Task: estimate the Tersoff (force field) result for ordered Si0.5Ge0.5 [Ama2, #40] (remark: without LO-TO splitting).
Answer: highest Γ-point phonon frequency 497 cm-1
In the lab, Si0.5Ge0.5 (diamond-type random alloy, Fd-3m) shows a highest zone-centre phonon of 490 cm⁻¹ (film, 300 K, Raman scattering).

Q: What does PET-OMat-S (machine-learned potential) give for Fe5Pt2Ni3 [P4/mmm] (remark: without LO-TO splitting)?
A: The highest Γ-point phonon frequency is 269 cm-1.

Q: What does LDA give for nitratine (nitrate of soda) (remark: without LO-TO splitting)?
A: The highest Γ-point phonon frequency is 1437 cm-1.
In experiments on NaNO3 (R-3c), the highest zone-centre phonon is 1384 cm⁻¹ (powder, film, micro-Raman).

Q: What does PET-OMat-S (machine-learned potential) give for Lu2ScNb intermetallic [Pmm2, #25] (remark: without LO-TO splitting)?
A: The highest Γ-point phonon frequency is 185 cm-1.

Task: estimate the GGA-PBEsol result for Al3P2As [P3m1, #156] (using the Ga3P2As cell parameters) (remark: without LO-TO splitting).
Answer: highest Γ-point phonon frequency 441 cm-1

Task: estimate the EAM (force field) result for TiW intermetallic [P21/m, #11] (+1.5% biaxial strain parallel to (001), zero out-of-plane strain) (remark: without LO-TO splitting).
Answer: highest Γ-point phonon frequency 290 cm-1

Task: estimate the r²SCAN result for cobalt nickel silicide (CoNiSi4) [P4/mmm, #123] (biaxial ε_∥ = -4.5%, (001) plane) (remark: without LO-TO splitting).
Answer: highest Γ-point phonon frequency 454 cm-1

Q: What does MACE-MPA-0 (machine-learned potential) give for AgCu2In intermetallic [P3m1, #156] (remark: without LO-TO splitting)?
A: The highest Γ-point phonon frequency is 206 cm-1.